{"formula": "zircon-type ScVO4", "sg": "I41/amd", "observed": "volume = 11.72 Å³/atom (diffraction)", "xc": "PBEsol+U", "volume [Å3/atom]": 11.6}
{"formula": "Zr2TiGa2", "sg": "P4/mbm", "xc": "r2SCAN+D3(BJ)-ATM", "volume [Å3/atom]": 18.8}
{"formula": "monoclinic Ca6La3Al2GaN3", "sg": "C2/m", "xc": "PET-MAD-S 1.6 (machine-learned potential)", "volume [Å3/atom]": 24.2}
{"formula": "orthorhombic NaIn2I3", "sg": "Immm", "xc": "r2SCAN", "volume [Å3/atom]": 39.7}
{"formula": "tetragonal MgIn8", "sg": "I4/mmm", "xc": "HSE06", "volume [Å3/atom]": 25.9}
{"formula": "LiH4AsCO3", "sg": "P21/c", "xc": "MACE-MPA-0+D3(BJ) (machine-learned potential)", "volume [Å3/atom]": 10.9}
{"formula": "SrIrSi", "sg": "P4/nmm", "xc": "MACE-MPA-0 (machine-learned potential)", "remark": "doubtful: it relaxed to a cell whose proportions differ from the given one's by over 8%", "volume [Å3/atom]": 23.4}
{"formula": "Ca6SeTeS4", "sg": "C2", "xc": "PBEsol", "volume [Å3/atom]": 24.3}